Simulation summary

We ran SevenNet-l3i5 (machine-learned potential) on IrNiCu2 (P4mm, #99) (remark: without LO-TO splitting) and found that its highest Γ-point phonon frequency is 208 cm^-1.
We ran PBE+D3(BJ) on MoSeTe (P-6m2) (-2.25% biaxial strain in the (0001) plane, other dimensions held) (remark: without LO-TO splitting) and found that its highest Γ-point phonon frequency is 344 cm^-1.
We ran MACE-MPA-0+D3(BJ) (machine-learned potential) on Sc2InGaS6 (P-3m1, #164) (remark: without LO-TO splitting) and found that its highest Γ-point phonon frequency is 435 cm^-1.
We ran PBEsol on tetragonal PbTiO3 (P4mm) (+2.4% biaxial strain in the (001) plane, other dimensions held) (remark: without LO-TO splitting) and found that its highest Γ-point phonon frequency is 667 cm^-1. In experiments on unstrained PbTiO3 (tetragonal perovskite, P4mm), the highest zone-centre phonon is 626.8 cm⁻¹ (ceramic, 300 K, unpolarised Raman).
We ran PBE on LaBiS3 (P3m1, #156) (remark: without LO-TO splitting) and found that its highest Γ-point phonon frequency is 248 cm^-1.
When HAlO2 (Pmn21, #31) (under an applied pressure of 2.5 GPa) is calculated with PBE (remark: without LO-TO splitting), the highest Γ-point phonon frequency is 2397 cm^-1. Experimentally, HAlO2 (boehmite, orthorhombic, Cmc21) at ambient pressure has a highest zone-centre phonon of 3290 cm⁻¹ (powder, 300 K, FTIR).
When InAl2NP2 (I-4m2) is calculated with PET-OMat-S (machine-learned potential) (remark: without LO-TO splitting), the highest Γ-point phonon frequency is 472 cm^-1.
When a sheet of GeS (on the lattice of GeSe) is calculated with PBE (remark: without LO-TO splitting), the highest Γ-point phonon frequency is 343 cm^-1.
When Al2SeS (P-3m1, #164) is calculated with PET-OMAD-S+D3(BJ) (machine-learned potential) (remark: without LO-TO splitting), the highest Γ-point phonon frequency is 479 cm^-1.
When In3AlO6 (R3) is calculated with MACE-MPA-0 (machine-learned potential) (remark: without LO-TO splitting), the highest Γ-point phonon frequency is 607 cm^-1.
When SnSi3 (P3m1, #156) (+3.6% [1-100] uniaxial strain) is calculated with GFN1-xTB (tight binding) (remark: without LO-TO splitting), the highest Γ-point phonon frequency is 443 cm^-1.
When LiCuMn4S8 (F-43m) is calculated with SevenNet-l3i5 (machine-learned potential) (remark: without LO-TO splitting), the highest Γ-point phonon frequency is 442 cm^-1.
We ran PBEsol on ScNiSb (F-43m, #216) (same cell size and shape as HoNiSb) (remark: without LO-TO splitting) and found that its highest Γ-point phonon frequency is 198 cm^-1.
When Ca2Mg4SbBi3 (Cm) is calculated with PET-MAD-S 1.6+D3(BJ) (machine-learned potential) (remark: without LO-TO splitting), the highest Γ-point phonon frequency is 275 cm^-1.
When Cd2AsI (P3m1, #156) is calculated with revPBE+D3 (remark: without LO-TO splitting), the highest Γ-point phonon frequency is 217 cm^-1.
We ran SevenNet-l3i5 (machine-learned potential) on Sn2Zn3O5 (Imm2, #44) (remark: without LO-TO splitting) and found that its highest Γ-point phonon frequency is 537 cm^-1.